r²SCAN+rVV10 run on ZrMoGeS6 (P3m1) finished: density = 4.186 g/cm³, mean distance to the nearest neighbour = 2.465 Å, lattice constant a = 3.451 Å, lattice constant c = 17.40 Å, mean distance from the Mo site to its 6 nearest neighbours = 2.456 Å
r²SCAN run on Al3CuNi2 (Imma) finished: formation energy = -0.4 eV/atom
rVV10 run on monoclinic Hf1 Se6 Sn2 (C2/m) finished: lowest optical phonon at the zone centre (negative if imaginary) = 23.47 cm⁻¹
PET-OMAD-S (machine-learned potential) run on MgLiCuSnSe4 (I-4) finished: volume = 24 Å³/atom
PET-OMat-S (machine-learned potential) run on trigonal Nb4 W5 (P-3m1) finished: elastic constant C44 = 81.90 GPa, Poisson's ratio (Hill average) = 0.359, longitudinal speed of sound in a polycrystal = 4.850 km/s, transverse speed of sound in a polycrystal = 2.271 km/s, elastic Debye temperature = 295.9 K
DD-r²SCANH run on monoclinic La1 Nb1 O4 (P2/c) finished: calculated smallest direct gap = 6.032 eV; vs experimental value: La1 Nb1 O4 (C2/c): optical gap 4.35 eV (from a fit that allows for excitons, at an unstated temperature, by diffuse reflectance, on a powder)
r²SCAN run on cubic Ba2 Cd1 In1 (Fm-3m), at the lattice parameters of Ba2ZnIn (remark: without LO-TO splitting) finished: highest zone-center phonon frequency = 96 cm-1
r²SCAN run on tetragonal Cu1 Hf1 Ti1 Zn1 (P4mm) finished: volume = 16 Å³/atom
PBEsol run on trigonal Cu3 Rb1 S1 Se1 (P3m1) finished: volume = 25 Å³/atom
HSE06 run on Pt6Zn2N (P4/mmm) finished: density of states within about 0.2 eV of the Fermi level = 0.325 states/eV per atom
r²SCAN run on Ni2AgAl3 (P2/m) finished: volume = 13 Å³/atom
PBEsol run on Li2LaBiSe4 (P2/m) finished: elastic Debye temperature = 222.2 K